Computed values

| compound | space group | case | lab value | theory | remark | result |
|---|---|---|---|---|---|---|
| tetragonal Cu₃Ge (copper germanide) | P4/mmm, No. 123 | lattice fixed to that of Pd₃Ge | - | vdW-DF-cx | - | theoretical E_gap 0.00 eV |
| cubic SnPb₃Te₄ | Pm3̄m, No. 221 | - | - | optB88-vdW | - | ΔH_f -0.41 eV per atom |
| NbRhCu4 | F-43m | at 6 GPa | - | HSE12 | without LO-TO splitting | highest Γ-point phonon frequency 401 1/cm |
| tetragonal TiVPd₈ | P4/m, No. 83 | - | - | HSE06 | - | DOS within ~0.4 eV of E_F 0.484 states/eV per atom; spin polarization P close to the Fermi level 24.40 %; largest on-site spin moment 2.318 Bohr magnetons; mixing enthalpy with respect to I4/m TiPd₄ and I4/m VPd₄ -76.00 meV atom⁻¹ |
| double perovskite Ba₂ScNbO₆ | Fm3̄m, No. 225 | - | - | MACE-MPA-0 (machine-learned potential) | without LO-TO splitting | highest Γ-point phonon frequency 760 1/cm |
| body-centered cubic molybdenum | - | under uniaxial strain of +3% in the [001] direction, other dimensions fixed | unstrained Mo (Im-3m): resistivity = 5.6 μΩ cm (bulk) | r2SCAN | - | ρ(300 K) 6.3 uOhm cm |
| orthorhombic ScGaY₂N₄ | Cmmm, No. 65 | - | - | r2SCAN | - | theoretical E_gap 1.03 eV |
| tetragonal H (hydrogen) | I4/mmm, No. 139 | at p = 1 GPa | H2 (solid, P63/mmc): optical gap = 10.9 eV (electronic excitation threshold at zero pressure) | MS0 | - | theoretical smallest direct gap 9.607 eV |
| trigonal CoAg₃C₆N₆ | P3̄1m, No. 162 | - | - | r2SCAN | - | theoretical E_gap 3.49 eV |
| In4Al2NSb3As2 | Pm | - | - | mBEEF | doubtful: it includes the strain energy of another functional's geometry | mixing enthalpy with respect to Pm In₄Al₂NSb₅ and Pm In₄Al₂NAs₅ 2.095 meV atom⁻¹ |
| orthorhombic NbSi₂C₃ | Imm2, No. 44 | - | - | r2SCAN | without LO-TO splitting | highest Γ-point phonon frequency 788 1/cm |
| 1T-vanadium ditelluride | - | - | - | r²SCAN+rVV10 | - | DOS within ~0.2 eV of E_F 0.730 states/eV per atom; mean Fermi speed 2.435 10⁵ m/s; spin polarization P close to the Fermi level 74.01 %; largest on-site spin moment 1.584 Bohr magnetons |
| monoclinic Hf₃ZrN₄Se₂ | Cm, No. 8 | - | - | PET-OMat-S (machine-learned potential) | - | G_H 82.92 GPa; Hill-averaged Young's modulus 210.7 GPa; largest normal-mode wavenumber at the simulation cell's Brillouin-zone center 665.1 1/cm; mixing enthalpy with respect to P3̄m1 Hf₂N₂Se and P3̄m1 Zr₂N₂Se 0.255 meV atom⁻¹; ν_VRH 0.270; polycrystalline longitudinal elastic wave velocity v_l 5.356 km/s |
| Ti3Au2NiInAl2 | Amm2 | - | - | HSE06 | - | theoretical E_gap 0.00 eV |
| HfZrSe2Te2 | P3m1 | - | - | rVV10 | - | DOS within ~0.2 eV of E_F 0.201 states/eV per atom; G_H 19.23 GPa; Hill-averaged Young's modulus 47.87 GPa; elastic constant C11 83.00 GPa; elastic constant C12 18.98 GPa; elastic constant C13 13.42 GPa |
| trigonal Rb₂LiRhBr₆ | P3̄m1, No. 164 | +3% [112̄0] uniaxial strain | - | r2SCAN | doubtful: two programs disagree under PBEsol | shortest Rb–X distance (X in the first shell) 3.600 Å |
| tetragonal LaAuZnGa₂ | I4̄m2, No. 119 | - | - | vdW-DF-cx | - | theoretical E_gap 0.00 eV |
| Ag3P | Pmmn | - | - | r2SCAN | - | ΔH_f 0.17 eV per atom |
| tetragonal InGaAl₂P₄ | P4̄2m, No. 111 | +0.8% [001] uniaxial strain | - | DD-r²SCANH | - | theoretical smallest direct gap 2.387 eV |
| rhombohedral InTlSe₂ | R3m, No. 160 | - | InTlSe2 (I4/mcm): volume = 27.77 Å³/atom (diffraction) | AM05 | - | average volume per atom 27.0 Å^3/atom |
| tetragonal BaSr₃Sn₄O₁₂ | P4/mmm, No. 123 | - | - | r2SCAN | - | directionally averaged hole effective mass (harmonic mean) 1.214 m_e |
| rhombohedral Na₂SiSeO₆ | R3, No. 146 | - | - | HSE06 | - | theoretical E_gap 4.91 eV |
| tetragonal YSi₂NbO₈ | I4̄m2, No. 119 | - | - | r2SCAN | - | effective mass of electrons 2.39 m_e |
| rhombohedral Cd₄SnS₄Te | R3m, No. 160 | - | - | revTPSS | - | DOS within ~0.2 eV of E_F 0.118 states/eV per atom |
| orthorhombic PF₃ (phosphorus trifluoride) | Ama2, No. 40 | - | - | HSE06+D3 | - | theoretical density 1.999 g/cm3; average nearest-neighbour interatomic distance 1.576 Å; lattice parameter a 8.022 Å; unit cell dimension b 8.093 Å; cell parameter along the c axis 4.502 Å; ⟨d⟩ from the P site to its 3 NNs 1.576 Å |
| cubic Ru₂CuAl | Fm3̄m, No. 225 | - | - | HSE06 | - | ΔH_f -0.06 eV per atom |
| α-titanium tribromide | - | - | - | HISS | - | largest on-site spin moment 0.926 Bohr magnetons |
| tetragonal Sn₂CSi₅ | P4̄2m, No. 111 | - | - | HISS | - | DOS within ~0.2 eV of E_F 0.064 states/eV per atom; G_H 64.91 GPa; Hill-averaged Young's modulus 159.9 GPa; elastic constant C11 160.3 GPa; elastic constant C12 68.70 GPa; elastic constant C13 65.21 GPa |
| Si2CGe | P3m1 | +0.8% biaxial strain in the (0001) plane | - | r²SCAN+SOC | - | theoretical E_gap 0.00 eV |
| monoclinic YSc₃Hf₄Ag₄ | Cm, No. 8 | - | - | r2SCAN | - | mean nearest-neighbour (NN) distance of scandium for a coordination number of 12 3.119 Å; mean nearest-neighbour (NN) distance of yttrium for a coordination number of 12 3.150 Å |
| Ag2BaGeCl6 | R3 | - | - | PBEsol | - | G_H 4.79 GPa; Hill-averaged Young's modulus 13.62 GPa; elastic constant C11 36.00 GPa; elastic constant C12 28.14 GPa; elastic constant C13 25.98 GPa |
| orthorhombic VPd₂Au | Fmmm, No. 69 | - | - | HSE06 | - | DOS within ~0.4 eV of E_F 0.255 states/eV per atom; largest normal-mode wavenumber at the simulation cell's Brillouin-zone center 204.2 1/cm; largest on-site spin moment 2.215 Bohr magnetons |